DFT results

* Al1 Ga1 N4 Sc2 (Pmmm, No. 47): SevenNet-0 (machine-learned potential) B$_0$ 226 GPa
* Cs2NiPdCoS4 (C2/m): MACE-MPA-0 (machine-learned potential) (remark: doubtful: it relaxed to a cell whose proportions differ from the given one's by over 8%) E$_f$ -0.7 eV per atom
* Hf1 O1 S1 Ti1 (R3m, No. 160): r²SCAN+rVV10 basal-plane ρλ 11.26 10⁻¹⁶ Ω m², ρ × λ parallel to the c axis 19.19 10⁻¹⁶ Ω m²
* Br7 Ca2 I1 Pb2 (Cm, No. 8): rVV10 (remark: without LO-TO splitting) highest optical phonon frequency at Γ 209 cm⁻¹
* Ag1 Fe1 O2 (I-42d, No. 122): r2SCAN highest spin moment of any atom 3.675 μB
* GaAlN2 (Pmc21), -2% biaxial strain in the (001) plane: PBEsol on HSE06 bands + SOC isotropic average of the electron mobility at room temperature 924.5 cm2/V·s, electron mobility μ$_n$ (avg. in strained plane, T = 300 K) 939.2 cm2/V·s, electron mobility perpendicular to the strained plane at room temperature 895.2 cm2/V·s, μ$_p$ at room temperature (isotropic average) 49.33 cm2/V·s, mean mobility of holes parallel to the strained plane at room temperature 61.26 cm2/V·s, 300 K hole mobility in the direction normal to the strained plane 25.48 cm2/V·s; vs measured: Al0.5Ga0.5N (alloy, P63mc): electron mobility 33.6 cm²/(V s) (film, doped, 1.4e+18 carriers per cm³, 295 K, Hall mobility, van der Pauw Hall effect); Al0.5Ga0.5N (alloy, wurtzite, P63mc): hole mobility 2.7 cm²/(V s) (film, 2.2e+17 carriers per cm³, p-type, Mg-doped, on AlN/sapphire template)
* Al1 O6 Sr2 Zr1 (Fm-3m, No. 225): TM D(E) averaged from about 0.2 eV below to about 0.2 eV above E$_F$ 0.459 states/eV per atom
* Be1 Te2 Zn1 (Cm, No. 8): HLE17 (remark: doubtful) CBM effective mass 0.31 m_0
* InAl2NP2 (I-4m2): PBEsol E$_f$ -0.5 eV per atom
* N1 Ti1 (R3m, No. 160): PBEsol (remark: doubtful) ρ$_{ph}$(300 K) in the ab plane 31.24 uOhm cm, phonon contribution to the c-axis resistivity at room temperature 55.90 uOhm cm, electron-phonon coupling strength λ 0.175, electronic mean free path ℓ at room temperature 10.67 nm; vs measured: N1 Ti1 (Fm-3m): resistivity 25 μΩ cm (bulk); N1 Ti1 (rock-salt, Fm-3m): resistivity 25 μΩ cm
* Au3 Ca4 Cu1 Ga2 (Cm, No. 8): PET-OMat-S (machine-learned potential) Hill-averaged shear modulus G$_H$ 20.40 GPa, isotropic Young's modulus in the Voigt–Reuss–Hill (VRH) scheme 54.29 GPa, maximum phonon frequency at Γ (simulation cell) 197.3 cm⁻¹, formation energy referenced to the Immm phases of Ca$_2$Cu$_2$Ga and Ca$_2$Au$_2$Ga 2.249 meV/atom, Voigt-Reuss-Hill Poisson ratio ν$_{VRH}$ 0.331, longitudinal acoustic velocity (polycrystalline average) 3.432 km/s
* Au3 Nb1 W2 (P4/mmm, No. 123), fixed NbW$_2$Ir$_3$ cell: r2SCAN calculated band gap 0.0 eV